- tetragonal Ga2HfZr (110) surface (space group I41md), 6.8 Å slab: HSE06 calculated band gap Eg 0.00 eV
- hexagonal BaCrS3 (10-10) surface (space group P63/mmc), 11.4 Å slab: r²SCAN density of electronic states g(E) within roughly 0.2 eV on either side of the Fermi level 0.538 states/eV per atom, spin polarization near the Fermi level 83.72 %, maximum spin magnetic moment on a single atom 2.379 Bohr magnetons
- Ga4N2PAs (space group Amm2), Sb substituting for As, 1 in 6: HSE06 (remark: doubtful: it includes the strain energy of another functional's geometry) ΔE_sub 1.75 eV
- tetragonal As4AuPt3Sr2 (space group P-4m2), Sr_Au⁰, relative to the pure elements, supercell of 40 atoms: r²SCAN formation enthalpy -0.50 eV
- M'-O4TaY: sX-LDA calculated max. energy gap near EF 5.355 eV, calculated HOMO-LUMO energy gap ΔEHL 5.355 eV [expt.: optical gap = 5.1 eV (at an unstated temperature, from absorption and luminescence, on a powder)]
- CaPt2AlGe (space group P4/nmm), neutral Al vacancy, 30-atom cell, from the pure elements: N12 (remark: doubtful: it includes the strain energy of another functional's geometry) formation enthalpy 2.58 eV
- Co2NiTa, (0001) thin film, about 12 Å thick, orientation given in the ordered crystal's axes, with iridium in place of the outermost cobalt: HSE06 magnetic moment 0.35 Bohr magnetons per atom
- monoclinic Ni3Se4Te2 (010) surface (space group C2/m), 5.5 Å slab: PBEsol surface energy 0.70 J m⁻²
- hexagonal C3HfNb4 (space group P63/mmc): AM05 density of electronic states g(E) within roughly 0.4 eV on either side of the Fermi level 0.585 states/eV per atom
- monoclinic As2In3P (space group Cm), In_i⁰, relative to the pure elements, supercell of 36 atoms: HSE06 (remark: doubtful: it includes the strain energy of another functional's geometry) formation enthalpy 2.78 eV
- ReCr2O6 (space group P42/mnm), (100) surface, 9.0 Å film: r²SCAN magnetic moment 0.78 Bohr magnetons per atom
- Y2Sc3AlN6 (space group C2): r²SCAN length of lattice vector a 5.632 Å, unit-cell parameter b 9.747 Å, unit-cell parameter c 5.605 Å